Simulation summary

RuAl7 (P4/mmm) by DFT-PBEsol -> V/N 15 Å3/atom
Ti3O (R-3c) by DFT (r2SCAN) -> V/N 14 Å3/atom [experiment: Ti3O (P-31c): volume 13.72 Å³/atom (diffraction)]